Q: What does PBE+SOC give for As5GaIn5Sb (Cm, #8) (remark: doubtful: it includes the strain energy of another functional's geometry)?
A: The ΔEf is -0.20 eV atom⁻¹.

Task: estimate the LAK result for Al2NP (R3m) (remark: doubtful: it includes the strain energy of another functional's geometry).
Answer: ΔEf -0.78 eV atom⁻¹

Q: What does WC give for CMoN2Ti2 (P-3m1, #164) (remark: doubtful: it includes the strain energy of another functional's geometry)?
A: The ΔEf is -1.37 eV atom⁻¹.

Task: estimate the SevenNet-0 (machine-learned potential) result for CNb2Te (Imm2, #44) (remark: doubtful: it relaxed to a cell whose proportions differ from the given one's by over 8%).
Answer: ΔEf -0.16 eV atom⁻¹

Task: estimate the GGA-PBE result for Cr2MoO9 (P4/mmm, #123).
Answer: ΔEf -1.43 eV atom⁻¹

Task: estimate the revPBE+D3(BJ) result for Cd3Hg2S4Se (R3m).
Answer: ΔEf -0.50 eV atom⁻¹

Task: estimate the GGA-PBEsol result for Co2Li9Sr (P6/mmm, #191).
Answer: ΔEf 0.30 eV atom⁻¹

Task: estimate the PET-OMat-S (machine-learned potential) result for AuNi2Sn (Fm-3m, #225).
Answer: ΔEf -0.12 eV atom⁻¹

Q: What does GGA-PBE give for Ga5AlAs6 (R3)?
A: The ΔEf is -0.36 eV atom⁻¹.

Task: estimate the r²SCAN result for Al3C3Lu (P6_3/mmc, #194).
Answer: ΔEf -0.53 eV atom⁻¹

Q: What does r²SCAN+rVV10 give for BiKLaO6Ta (P4mm, #99) (remark: doubtful: it includes the strain energy of another functional's geometry)?
A: The ΔEf is -2.71 eV atom⁻¹.

Task: estimate the PET-OMat-S+D3(BJ) (machine-learned potential) result for AlB3N4 (P-6m2, #187).
Answer: ΔEf -0.64 eV atom⁻¹

Task: estimate the PBE+U result for Fe3Ge2O7Tl3 (P-1, #2).
Answer: ΔEf -1.29 eV atom⁻¹

Task: estimate the GGA-PBE result for AsBCrFe2 (Cmcm, #63).
Answer: ΔEf -0.01 eV atom⁻¹

Task: estimate the GGA-PBEsol result for Cd7Sn (P4/mmm, #123).
Answer: ΔEf 0.03 eV atom⁻¹

Task: estimate the r²SCAN+SOC result for N3Sc2Y (P2_1/m, #11).
Answer: ΔEf -2.07 eV atom⁻¹

Q: What does GGA-PBEsol give for tetragonal yttrium oxyfluoride?
A: The ΔEf is -3.95 eV atom⁻¹.
When YOF (R-3m) is measured, the formation enthalpy is -1235 kJ/mol (powder, 298 K, oxide melt drop solution calorimetry).

Q: What does GGA-PBEsol give for HfO8Si2Zr (I-4m2, #119)?
A: The ΔEf is -3.26 eV atom⁻¹.

Q: What does MACE-MPA-0 (machine-learned potential) give for As3Ga4Sb (Cm, #8)?
A: The ΔEf is -0.28 eV atom⁻¹.

Task: estimate the r²SCAN+D3(BJ) result for Ca3Ag3P2Bi (P-6).
Answer: ΔEf -0.77 eV atom⁻¹

Q: What does LDA give for BaGeCO (P3m1)?
A: The ΔEf is -0.73 eV atom⁻¹.

Q: What does rev-vdW-DF2 give for NbVN2 (Pmma) (remark: doubtful: it includes the strain energy of another functional's geometry)?
A: The ΔEf is -1.32 eV atom⁻¹.

Q: What does GGA-PBEsol give for GeO6Sc2Zn (I4/m, #87)?
A: The ΔEf is -2.34 eV atom⁻¹.

Task: estimate the MACE-MPA-0+D3(BJ) (machine-learned potential) result for LuGaAl2O6 (R3).
Answer: ΔEf -3.06 eV atom⁻¹